Within evGW0@r2SCAN, Mg2GaAl3O8 (R3m) (+2.4% biaxial strain in the (10-10) plane) is found to have a theoretical bandgap of 6.29 eV.
Within SCAN+rVV10, Ti3Ru2Fe (P4/mmm) (at 12 GPa) is found to have an average DOS within approximately ±0.2 eV of the Fermi level of 0.223 states/eV per atom.
Within GW (G0W0 from r2SCAN), iodine pentafluoride (IF5) (No. 36) (at 2 GPa) is found to have a theoretical bandgap of 8.34 eV.
Within rVV10, RhNi4 (No. 139) is found to have a bulk modulus B_0 of 197 GPa.
Within PET-MAD-S 1.6 (machine-learned potential), HgSe (P3221) (+1.6% uniaxial strain along [1-100]) is found to have a mean atomic volume of 28.2 A^3/atom. Experiment gives unstrained HgSe (F-43m) a volume of 28.15 Å³/atom (diffraction).
CdBe4S2Se3 (No. 44) was studied in PBEsol, where its formation energy from the elements equals -0.80 eV atom⁻¹.
Within PBEsol, Cd2Zn3S2Se3 (No. 44) is found to have a mean atomic volume of 23.2 A^3/atom.
Within r2SCAN, K2SCl4Br2 (I4/mmm) is found to have a formation energy from the elements of -1.10 eV atom⁻¹.
ordered Cd0.5Zn0.5Se (No. 156) (-3.6% biaxial strain in the (0001) plane) was studied in PET-OMat-S+D3(BJ) (machine-learned potential), where its lowest zone-center optical phonon frequency (negative if imaginary) equals 35.13 cm⁻¹.
Within mBEEF, Sn3SeTe2 (I4/mmm) is found to have a theoretical bandgap of 0.00 eV.
Within PBE0-1/3, stannite CZGSe is found to have a mean atomic volume of 22.0 A^3/atom. When it is measured, the volume is 21.73 Å³/atom (diffraction).
Within r2SCAN, PtCo5Al6 (No. 65) (at 4 GPa) is found to have a mean atomic volume of 11.7 A^3/atom.